1. orthorhombic InZn3Hf2 in No. 69, neutral Hf vacancy (next to 2 Hf, 2 In and 10 Zn), 36 atoms per supercell, pure elements as reference: DFT-r2SCAN formation energy E_f 2.3 eV
2. tetragonal Zr5Mg4 in No. 139: PET-OMat-S (machine-learned potential) shear modulus (VRH average) 25.05 GPa, E_VRH 66.01 GPa, elastic stiffness coefficient c11 117.1 GPa, elastic stiffness coefficient c12 21.91 GPa, elastic stiffness coefficient c13 44.33 GPa, elastic stiffness coefficient c33 87.28 GPa
3. trigonal SnMo3S7Te in No. 156, Cr-for-Mo substitution (site 1 of 3), 1 out of 9: N12 N(E) within ~0.4 eV of EF 0.150 states/eV per atom, M_tot per cell 0.000 μ_B, highest spin moment of any atom 0.011 μ_B
4. orthorhombic AlGa2Ca5 in No. 69, Zn-for-Ga substitution, 1 out of 8: r2SCAN+SOC (remark: doubtful: it includes the strain energy of another functional's geometry) substitution energy 0.7 eV
5. trigonal Al3Ga3N4As2 in No. 156, Ge-for-Al substitution (next to 3 N), 1 out of 9: DFT-r2SCAN unit-cell parameter a 3.417 Å, lattice constant c 17.25 Å, average distance from the dopant site to its 3 nearest neighbors 2.393 Å, relative change in volume per atom 2.010 %
6. orthorhombic Au2Na4AsSb in No. 38, neutral Sb vacancy, simulation box of 32 atoms: DFT-PBEsol computed largest energy gap near the Fermi level 0.235 eV, computed energy gap between occupied and unoccupied states 0.000 eV
7. rhombohedral Zn3La2Mg3 in No. 160, neutral Zn vacancy (site 1 of 3), 32 atoms per supercell, pure elements as reference: TM (remark: doubtful: it includes the strain energy of another functional's geometry) formation energy E_f 0.7 eV
8. orthorhombic silver aluminum oxide: DFT-HSE06 unit-cell parameter a 5.451 Å, lattice constant b 6.976 Å, lattice constant c 5.406 Å [measured: a = 5.431, b = 6.98, c = 5.375 Å (diffraction, on the paper's own axes)]